DFT results

## BaSr2MgGe2O8 [P-3m1]
PBE results
remark: without LO-TO splitting
top zone-centre optical mode: 794 cm⁻¹

## AuNi3 [Pmmm, No. 47]
PET-OMat-S (machine-learned potential) results
remark: without LO-TO splitting
top zone-centre optical mode: 251 cm⁻¹

## ordered InTe0.5Se0.5 [P4/mmm, No. 123]
PBEsol results
remark: without LO-TO splitting
top zone-centre optical mode: 106 cm⁻¹

## zinc-blende GaAs [F-43m]
LDA results
remark: without LO-TO splitting
top zone-centre optical mode: 272 cm⁻¹
measured: highest zone-centre phonon 269.1 cm⁻¹ (polycrystal, 295 K, micro-Raman)

## V2ReRu [Fm-3m, No. 225]
PET-OMat-S (machine-learned potential) results
remark: without LO-TO splitting
top zone-centre optical mode: 243 cm⁻¹

## CsLaTe2 [R-3m, No. 166]
MACE-MPA-0+D3(BJ) (machine-learned potential) results
remark: without LO-TO splitting
top zone-centre optical mode: 136 cm⁻¹

## MnFeNi6 [P4/mmm, No. 123]
MACE-MPA-0 (machine-learned potential) results
remark: without LO-TO splitting
top zone-centre optical mode: 265 cm⁻¹

## Ba3Ti2SnO9 [Amm2, No. 38]
SevenNet-l3i5 (machine-learned potential) results
remark: without LO-TO splitting
top zone-centre optical mode: 690 cm⁻¹

## WSeTe [P63mc, No. 186], uniaxially strained by -1% along [11-20]
PBE+D3(BJ) results
remark: without LO-TO splitting
top zone-centre optical mode: 281 cm⁻¹

## B2 YZn, (111) biaxial strain, ε_∥ = +2%, ε_⊥ = 0
r2SCAN results
remark: without LO-TO splitting
top zone-centre optical mode: 145 cm⁻¹

## CoTe (cobalt(II) telluride) [P63/mmc, No. 194], (0001) biaxial strain, ε = +0.75%
PBE results
remark: without LO-TO splitting
top zone-centre optical mode: 222 cm⁻¹

## LaLuF6 [P2/m, No. 10], lattice parameters set to YLuF6 values
PBE results
remark: doubtful; without LO-TO splitting
top zone-centre optical mode: 561 cm⁻¹